First-principles data

[PBE0@PBE] Ge3Hf3N8 (space group R3): theoretical direct band gap = 3.071 eV
[HSE06@PBE] Pb2SSe (space group Amm2): theoretical direct band gap = 1.335 eV; vs lab value: PbS0.5Se0.5 (alloy, Fm-3m): band gap = 0.33 eV (300 K)
[PBEsol] trigonal Ba3O9Sn2Zr (space group P-3m1): theoretical direct band gap = 3.073 eV
[optB86b-vdW] Cd2HgF6 (space group Immm): theoretical direct band gap = 2.010 eV
[PBEsol] ZrPtS2Se2, sheet: theoretical direct band gap = 1.000 eV
[PBEsol] tetragonal As2OSr4 (space group I4/mmm): theoretical direct band gap = 1.211 eV
[PBE] YLuO3 (space group P3m1), on the lattice of LaLuO3: theoretical direct band gap = 3.630 eV
[GLLB-SC] hexagonal BP (space group P-6m2): theoretical direct band gap = 1.371 eV; vs lab value: BP (F-43m): smallest direct gap = 4.25 eV (film, photo- and electroreflectance)
[PBE+D4] trigonal As2HgO6 (space group P-31m), ε_biax = +2.25% in the (0001) plane: theoretical direct band gap = 0.839 eV
[HSE06@PBE] pyrite-type MgTe2, ε_biax = -1.5% in the (111) plane: theoretical direct band gap = 1.743 eV
[HSE06] cubic perovskite O3SrTi, ε_biax = +2% in the (111) plane: theoretical direct band gap = 3.301 eV; vs lab value: unstrained O3SrTi (Pm-3m): smallest direct gap = 3.74 eV (photoelectrolysis quantum efficiency)
[HSE06] monoclinic Al3As2GaP2 (space group Pm), ε_biax = -1% in the (001) plane: theoretical direct band gap = 2.048 eV
[PBEsol] tetragonal O3PbZr (space group P4mm), with the lattice vectors of PbTiO3: theoretical direct band gap = 2.489 eV
[MS2] trigonal SeTe3W2 (space group P3m1), ε_biax = +3.6% in the (0001) plane: theoretical direct band gap = 0.489 eV
[HSE06@PBE] monoclinic KLa2O6Ta (space group P21/c): theoretical direct band gap = 5.953 eV
[GW (G0W0 from PBE)] TiO2 (space group P42/nmc), on the lattice of HfO2: theoretical direct band gap = 3.199 eV; vs lab value: unstrained TiO2 (anatase, I41/amd): smallest direct gap = 3.98 eV (experiment quoted from earlier work)